{"formula": "CrZrNbN3", "sg": "I4mm, No. 107", "xc": "PBEsol", "volume [Å³/atom]": 10}
{"formula": "Rb2TiBr4I2", "sg": "C2/m, No. 12", "xc": "LDA", "volume [Å³/atom]": 31}
{"formula": "InGa3Al4N8", "sg": "P3m1", "case": "at 6 GPa", "xc": "HSE06", "change in volume [%]": -2.648}
{"formula": "KSc2NbO6", "sg": "R3", "xc": "TASK", "median energy of the optical transitions [eV]": 8.889}
{"formula": "rock-salt CdTe", "sg": "Fm-3m", "xc": "SCAN", "volume [Å³/atom]": 28, "observed": "CdTe (F-43m): volume = 34.01 Å³/atom (diffraction)"}
{"formula": "HfV2CrC4", "sg": "R3m, No. 160", "xc": "SevenNet-l3i5 (machine-learned potential)", "remark": "without LO-TO splitting", "highest zone-center phonon [cm-1]": 706}
{"formula": "ScTi2AlO6", "sg": "R3, No. 146", "xc": "PBEsol+DMFT", "largest lasting moment of a d shell in the paramagnet [μB]": 0.886, "largest instantaneous moment of a d shell [μB]": 1.333}
{"formula": "CdCr2GeO6", "sg": "R3", "case": "on the lattice of CdCr2SnO6", "xc": "r²SCAN", "bulk modulus [GPa]": 157}